Simulation summary

wurtzite GaN (space group P63mc)
functional: revPBE+D3(BJ)
volume: 11.6 Å³ per atom
lab value: volume 11.52 Å³/atom (diffraction)

rock-salt AgF (space group Fm-3m)
functional: r2SCAN meta-GGA
volume: 14.9 Å³ per atom
lab value: volume 14.89 Å³/atom (diffraction)

GeSiTi (space group C2/m)
functional: PET-OMat-S (machine-learned potential)
volume: 15.4 Å³ per atom

BiGe2Sb3Te8 (space group Pm)
functional: rev-vdW-DF2
volume: 31.6 Å³ per atom